Computed values

At the HSE06 level, the (010) surface of DyTaO4 in P2/c (5.4 Å film) (remark: not the ground state) shows a maximum local spin moment of 4.912 μB. At the r2SCAN+rVV10+SOC level, a neutral vacancy on the magnesium sublattice (VMg) (next to 10 Mg and 2 Zr) in NiZrMg14 in P-6m2 (32-atom cell, chemical potentials of the pure elements) (remark: doubtful: it includes the strain energy of another functional's geometry) shows a ΔE_f of 1.45 eV. At the r²SCAN level, InBiO3 in Pnma shows a D_calc of 8.952 g cm⁻³, an average nearest-neighbor distance of 2.187 Å, a length of lattice vector a of 6.046 Å, a lattice parameter b of 8.133 Å, a c-axis lattice parameter of 5.610 Å and an average bond length from Bi to its 8 closest atoms of 2.598 Å. As measured, InBiO3 (Pnma) has a = 5.955, b = 8.386, c = 5.602 Å (diffraction, on the paper's own axes). According to SevenNet-0 (machine-learned potential), a neutral vacancy on the oxygen sublattice (VO) in PbLaSbO6 in P312 (27-atom cell, chemical potentials of the pure elements) has a ΔE_f of 2.23 eV.